Q: What does HSE06+D3 give for Ba2B6O9(OH)4 [P21]?
A: The calculated band gap is 7.37 eV.

Q: What does HISS give for B1 chromium(III) nitride (based on the r2SCAN crystal structure)?
A: The calculated band gap is 2.23 eV.

Task: estimate the PBE0 result for cobalt monoboride [Pnma].
Answer: calculated band gap 0.54 eV
In experiments on it, the band gap is 0 eV (a metal, no gap).

Q: What does LAK give for half-Heusler yttrium platinum antimonide (based on the r2SCAN crystal structure)?
A: The calculated band gap is 0.61 eV.
In the lab, YPtSb (F-43m) shows a band gap of 0.16 eV (high-temperature resistivity).

Q: What does SCAN give for strontium zirconium trioxide [Pnma]?
A: The calculated band gap is 4.28 eV.

Task: estimate the QSGW with the vertex result for thallium bismuth ditelluride [R-3m] (geometry: r2SCAN-rVV10).
Answer: calculated band gap 0.74 eV

Task: estimate the r²SCAN0 result for rock-salt strontium monosulfide (geometry: r2SCAN-rVV10).
Answer: calculated band gap 4.39 eV
Experiment gives it a band gap of 4.1 eV (298 K).

Q: What does DFT-PBE give for lorandite (TlAsS2)?
A: The calculated band gap is 1.73 eV.
In the lab, it shows a band gap of 2.25 eV (lorandite, single crystal, polarized optical spectroscopy).

Q: What does B3LYP give for HgIn2Se4 [I-4] (on the r2SCAN+rVV10 structure)?
A: The calculated band gap is 1.69 eV.
As measured, it has a band gap of 1.45 eV.

Task: estimate the CAM-B3LYP result for orthorhombic palladium disulfide (based on the r2SCAN crystal structure).
Answer: calculated band gap 3.99 eV
Experiment gives it a band gap of 0.7 eV.

Task: estimate the r²SCANh result for Ag2In2GeSe6 [Cc] (geometry: r2SCAN-rVV10).
Answer: calculated band gap 1.37 eV
Experimentally, it has an optical gap of 1.59 eV (single crystal, 200 K).

Q: What does r²SCAN0 give for corrosive sublimate [Pnma]?
A: The calculated band gap is 5.28 eV.
In the lab, it shows a band gap of 4.4 eV.